Calculated properties

| Crystal | Symmetry | Case | observed | Theory | Remark | Result |
|---|---|---|---|---|---|---|
| LiNi₂FeO₄ | Cmmm | transition: Curie | - | r²SCAN+U fit to orders | - | Weiss constant from a fit to ordered spin states 8 K |
| Ra2YPaO6 | P4/mnc | - | - | TASK | - | computed TASK band gap indirectness (E_dir − Eg) 0.00 eV |
| RbKMg2H6 | P4/mmm | - | - | HSE | - | computed direct band gap 4.81 eV; volumetric mass density 2.24 g/cm³; E_hull (compound itself excluded from the hull) 6 meV per atom |
| Fe₃VO₆ | R3 | start: r²SCAN | - | DFT (r²SCAN) | - | r2SCAN mean-field band gap underlying one-shot GW 0.32 eV |
| EuOs₄B₄ | P4₂/nmc | - | - | r²SCAN | - | max. atomic moment 6.49 μB; μ_0M_s 0.00 T; magnitude of the spin polarization at the Fermi level 0.0 %; energy by which FM order is favored over the best competing order -6 meV per magnetic atom |
| TlMoCl₄ | C2/c | - | - | r²SCAN+rVV10 | - | net spin moment 0.00 μB/atom |
| CsYW₂O₈ | Pccm | - | - | HSE | - | computed direct band gap 5.97 eV; volumetric mass density 5.97 g/cm³; E_hull (compound itself excluded from the hull) 21 meV per atom |
| 1T-Sc₂CCl₂ | P-3m1 | - | - | r²SCAN+rVV10, harmonic | - | minimum optical phonon frequency at q = 0 (r2SCAN, imaginary given as negative) 129 cm-1; maximum Γ-point phonon frequency ω_max (r²SCAN, no non-analytic term correction) 607 cm-1; ω_min at cell-doubling q-points (r2SCAN, negative if imaginary) 21 cm-1; frequency of the leading phonon instability in r²SCAN (negative, 0 if no mode is unstable) 0 cm-1; maximum phonon frequency (r2SCAN) 641 cm-1; mode-averaged phonon frequency ω_avg from the r2SCAN meta-GGA 280 cm-1 |
| GdVB₄ | P6/mmm | - | - | r²SCAN | - | G-modulus 211.3 GPa; Young's modulus of elasticity 477 GPa |
| ordered Cs₀.₅Rb₀.₅AuCl₃ | I-4m2 | - | - | r²SCAN+rVV10 | - | ΔHf -1.29 eV per atom |
| Li₃BN₂ | C2/m | face: (0 1 0) | - | r²SCAN, with faces that a learned potential relaxed and DFT didn't | - | formation energy of a 5 nm nanoparticle from MLIP-relaxed slabs (no DFT relaxation) -0.880 eV per atom |
| ScPtCu | Cmcm | - | - | GGA-PBEsol | - | net spin moment 0.00 μB/atom |
| Sc₃Pt₂AuIn₃ | P-62m | - | - | r²SCAN | - | ΔHf -0.94 eV per atom |
| Bi₃O₄Cl | P4/mmm | - | Bi3O4Cl (C2/c): volume = 18.66 Å³/atom (293 K, diffraction) | r²SCAN+rVV10 | - | atomic volume 17.2 Å³ per atom |
| Zn2Mn3O8 | R-3m | - | - | r²SCAN+U | the magnetic order is undecided | max. atomic moment 2.61 μB; μ_0M_s 0.00 T; energy by which FM order is favored over the best competing order 0.0 meV per magnetic atom |
| TlAlF₄ | I4/mcm | - | - | r²SCAN+rVV10 | - | computed band gap 4.65 eV |
| LiBa₂AlSi₂ | Pmm2 | - | - | r²SCAN | - | volumetric mass density 3.56 g/cm³; cohesive energy 3.50 eV per atom; density of states at the Fermi energy 0.309 per eV per atom |
| rhombohedral La2NiMnO6 | R-3 | start: r²SCAN | - | DFT (r²SCAN) | - | r2SCAN mean-field band gap underlying one-shot GW 1.71 eV |
| NaPS3 | Cc | - | - | HSE | - | computed direct band gap 3.81 eV; volumetric mass density 1.98 g/cm³; E_hull (compound itself excluded from the hull) 12 meV per atom |
| LiTaTeO6 | P21 | - | - | r²SCAN | - | net spin moment 0.00 μB/atom |
| Rb₂PdO₂ | Immm | - | - | r²SCAN+rVV10 | - | volumetric mass density 5.87 g/cm³; E_hull (compound itself excluded from the hull) -69 meV per atom; cohesive energy 3.54 eV per atom |
| CuC₄N₃ | Ima2 | - | - | r²SCAN | - | atomic volume 14.2 Å³ per atom |
| KMgInSb₂ | I-4m2 | - | - | r²SCAN+rVV10 | - | ΔHf -0.50 eV per atom |
| CoTcO₄ | C2/m | - | - | r²SCAN+U | - | ΔHf -1.50 eV per atom |
| LiYbO2 | I41/amd | - | - | r²SCAN | - | G-modulus 51 GPa; Young's modulus of elasticity 132 GPa |
| LiNi₂Si | Fm-3m | - | - | DFT-LDA | - | atomic volume 9.9 Å³ per atom |
| NiOsSi | Pnma | - | - | r²SCAN | - | ΔHf -0.32 eV per atom |
| NaNiF₄ | P2₁/c | - | - | r²SCAN+rVV10 | - | volumetric mass density 3.76 g/cm³; E_hull (compound itself excluded from the hull) 3 meV per atom; cohesive energy 3.98 eV per atom |
| Pa₂Mo₃Al | P6₃/mmc | - | - | GGA-PBE | - | ΔHf -0.09 eV per atom |
| ScCoC₂ | P4/nmm | - | - | r²SCAN | - | ΔHf -0.35 eV per atom |
| K2Lu2MnO5 | P3m1 | - | - | r²SCAN | - | computed band gap 1.41 eV |
| Mg4Zr5Ni6 | Amm2 | - | - | PBEsol, at 300 K with vibrations | - | atomic volume at 300 K with phonon contributions (PBEsol) 16.84 Å³ per atom |